Computed values

PET-MAD-S 1.6 (machine-learned potential) predicts that MgZn2S2Se (P3m1, no. 156) (remark: without LO-TO splitting) has an ω_max(Γ) of 360 cm-1.

DFT (PBE) gives MgTiO3 (I4/mcm, no. 140) (remark: without LO-TO splitting) an ω_max(Γ) of 860 cm-1. In the lab, MgTiO3 (R-3) shows a highest zone-centre phonon of 714 cm⁻¹ (powder, 293 K, Raman spectroscopy).

DFT (PBE) gives InAl2P3 (P3m1, no. 156) (uniaxial [1-100] strain of +1%) (remark: without LO-TO splitting) an ω_max(Γ) of 427 cm-1.

WC gives cubic BaMoO3 (remark: without LO-TO splitting) an ω_max(Γ) of 567 cm-1.

MACE-MPA-0 (machine-learned potential) predicts that In4PAsSb2 (Cm, no. 8) (remark: without LO-TO splitting) has an ω_max(Γ) of 284 cm-1.

PET-MAD-S 1.6+D3(BJ) (machine-learned potential) predicts that CdHgSSe (P3m1, no. 156) (remark: without LO-TO splitting) has an ω_max(Γ) of 256 cm-1.

MACE-MPA-0 (machine-learned potential) predicts that WPt2 (Immm) (remark: without LO-TO splitting) has an ω_max(Γ) of 156 cm-1.

r²SCAN+D3(BJ) predicts that CdI2-type MgI2 ((0001) biaxial strain, ε_∥ = +1.6%, ε_⊥ = 0) (remark: without LO-TO splitting) has an ω_max(Γ) of 254 cm-1.